Simulation summary

At the DFT (PBEsol) level, hexagonal V2Nb3N5 [#187] (lattice fixed to that of Ta2Nb3N5) shows a calculated bandgap of 0.00 eV.

According to BLYP, rhombohedral CsRbK2MgAs2 [#160] has a directionally averaged hole effective mass (harmonic mean) of 1.647 m_0.

At the HSEsol level, hcp Co [P63/mmc] (+2% uniaxial strain along [1-100]) (remark: doubtful: the result may have an error that comes from the set-up or the analysis) shows a lowest q = 0 optical phonon frequency ν_opt (minus sign if imaginary) of -224.6 1/cm.

According to DFT-LDA, hexagonal indium phosphide [#194] has an electronic DOS in a window of about ±0.4 eV centered on the Fermi energy of 0.358 states/eV per atom and a Γ-point frequency of the computational cell's topmost phonon branch of 255.2 1/cm.

According to HISS, orthorhombic Mg2ZnCd2O5 [#44] has a calculated min. direct gap of 3.076 eV.

According to DD-PBE0, cubic InAl3Sb4 [#215] (under 2 GPa) has a calculated min. direct gap of 1.288 eV.

According to HSE06 hybrid DFT, Mg2Hg4Se5S [Cm] has a crystallographic density Dx of 6.379 g/cm^3, an average nearest-neighbor distance of 2.569 angstrom, a lattice constant a of 7.402 angstrom, a lattice constant b of 12.84 angstrom, a lattice parameter c of 7.402 angstrom and a conventional unit-cell parameter β of 109.0 °.

At the r2SCAN meta-GGA level, tetragonal BaMgCu [#129] (lattice fixed to that of BaMgAu) shows an electronic DOS in a window of about ±0.2 eV centered on the Fermi energy of 0.775 states/eV per atom.

At the DFT (PBEsol) level, MgCdO2 [R-3m] (+2% biaxial strain in the (0001) plane) shows an atomic volume of 11.5 Å³ per atom.

According to r²SCAN+D3(BJ), Cs3Au2Br [P4/mmm] has a calculated bandgap of 2.05 eV.

According to rVV10, Sn2GeSSe5 [P3m1] (+3.6% shear strain between [11-20] and [1-100]) has a lowest q = 0 optical phonon frequency ν_opt (minus sign if imaginary) of 17.32 1/cm.

According to HSE06 hybrid DFT, tetragonal MgZnSi2Sb4 [#82] has a CBM effective mass of 0.17 m_0.

According to r2SCAN meta-GGA, monoclinic PbTaNbO6 [#8] has a CBM effective mass of 1.17 m_0.

According to SevenNet-0 (machine-learned potential), rhombohedral Cd2Zn3Se4Te [#160] has a c44 of 13.87 GPa, a νH of 0.351, a vL (polycrystal) of 3.621 km/s, a transverse sound velocity vt of the polycrystalline aggregate of 1.735 km/s and a Debye temperature ΘD from the average sound velocity of 193.4 K.

At the PET-MAD-S 1.6 (machine-learned potential) level, orthorhombic Hf6W3PdAu2 [#65] shows a formation energy per atom of -0.31 eV/atom.

According to DFT-LDA, tetragonal PdAgZn [#107] has an electronic DOS in a window of about ±0.2 eV centered on the Fermi energy of 0.257 states/eV per atom and an average vF of 9.676 10⁵ m/s.

At the r2SCAN meta-GGA level, monoclinic Al3Ga2Sb2As3 [#8] (ε_biax = -0.5% in the (001) plane) shows a ΔE vs. the undeformed cell of 0.496 meV per atom and a ⟨σ∥⟩ (tension positive) of -0.635 GPa.

At the DFT (PBEsol) level, tetragonal Nb4Au [#87] shows an atomic volume of 17.4 Å³ per atom.

According to r²SCAN+SOC, rhombohedral SrAgIn2 [#160] has an electronic DOS in a window of about ±0.2 eV centered on the Fermi energy of 0.370 states/eV per atom and an average vF of 7.551 10⁵ m/s.

At the PBEsol+D3(BJ) level, Ga2Se3 [I41md] shows an atomic volume of 26.1 Å³ per atom. As measured, Ga2Se3 (Cc) has a volume of 24.56 Å³/atom (diffraction).

According to DFT (PBEsol), tetragonal MgCuZn2 [#139] has an atomic volume of 14.2 Å³ per atom.

According to optB86b-vdW, orthorhombic Mg3MoAs4 [#31] (remark: doubtful) has a directionally averaged hole effective mass (harmonic mean) of 0.660 m_0.

According to HISS, tetragonal Ti4ZrRh [#123] has a calculated bandgap of 0.00 eV.

At the DFT (PBEsol) level, tetragonal CuAlSiSe4 [#82] shows a formation energy per atom of -0.52 eV/atom.